{"formula": "MnCrF6", "sg": "R-3", "xc": "hybrid DFT (HSE06)", "net moment [μB per atom]": 0.1}
{"formula": "InPd2Hf", "sg": "P4/mmm", "case": "-0.75% uniaxial strain along [100]", "xc": "r2SCAN+SOC", "volume [Å³ per atom]": 18}
{"formula": "cubic TaPb2ScO6", "sg": "Fm-3m", "xc": "DD-PBE0", "calculated band gap [eV]": 3.9}
{"formula": "ferroelectric LiTaO3", "sg": "R3c", "case": "+2.25% shear strain between [0001] and [11-20]", "expt.": "unstrained LiTaO3 (R3c): refractive index 2.176 (single crystal, n0)", "xc": "HSE06+BSE", "binding energy of the lowest direct exciton [eV]": 0.513, "refractive index at 589 nm with excitons": 2.291}
{"formula": "PbHg5S3Se3", "sg": "P3m1", "xc": "DFT (r2SCAN)", "remark": "doubtful: the gap is so narrow that the bands may be crossed or inverted", "calculated smallest direct gap [eV]": 0.080}
{"formula": "matlockite-type BaFBr", "sg": "P4/nmm", "expt.": "optical gap 7.6 eV (excitation spectrum threshold)", "xc": "PBE0", "calculated band gap [eV]": 6.8}
{"formula": "AuNaO2", "sg": "Cmcm", "case": "+1% uniaxial strain along [010]", "xc": "HSE06@PBE", "calculated band gap [eV]": 2.9}
{"formula": "Fe3NiO6", "sg": "Cmmm", "xc": "CHGNet 0.3.0 (machine-learned potential)", "remark": "not the ground state", "shear modulus (Hill average) [GPa]": 39.24, "Young's modulus (Hill average) [GPa]": 109.4, "Poisson's ratio (Hill average)": 0.394, "longitudinal speed of sound in a polycrystal [km/s]": 6.751, "transverse speed of sound in a polycrystal [km/s]": 2.823, "elastic Debye temperature [K]": 429.2}
{"formula": "CuEuTeF", "sg": "P4/nmm", "xc": "DFT (r2SCAN)", "energy of formation [eV per atom]": -2.1}
{"formula": "Sn4Zr4TiHf", "sg": "P4/m", "xc": "PET-OMat-S (machine-learned potential)", "elastic constant C44 [GPa]": 80.04, "Poisson's ratio (Hill average)": 0.264, "longitudinal speed of sound in a polycrystal [km/s]": 4.842, "transverse speed of sound in a polycrystal [km/s]": 2.743, "elastic Debye temperature [K]": 322.1}
{"formula": "Ni4PdPtCo2", "sg": "Pmm2", "xc": "rMS-RPBEl", "net moment [μB per atom]": 1.0}
{"formula": "NbTaTe4", "sg": "R3m", "xc": "HISS+SOC", "calculated band gap [eV]": 0.0}
{"formula": "RuVLiSi", "sg": "F-43m", "xc": "r2SCAN0", "calculated smallest direct gap [eV]": 2.291}
{"formula": "SnCo8", "sg": "I4/mmm", "case": "spins ferromagnetic", "xc": "DFT-PBEsol", "lattice constant a [Å]": 7.551, "lattice constant c [Å]": 3.559, "density [g/cm³]": 9.659, "mean distance to the nearest neighbour [Å]": 2.364}
{"formula": "AuTa4C2As", "sg": "P-6m2", "case": "-1.6% biaxial strain in the (0001) plane", "xc": "DFT (r2SCAN)", "strain normal to the (0001) plane [%]": 1.568}
{"formula": "MoVNb2", "sg": "P4/mmm", "xc": "hybrid DFT (HSE06)", "elastic constant C44 [GPa]": -27.93}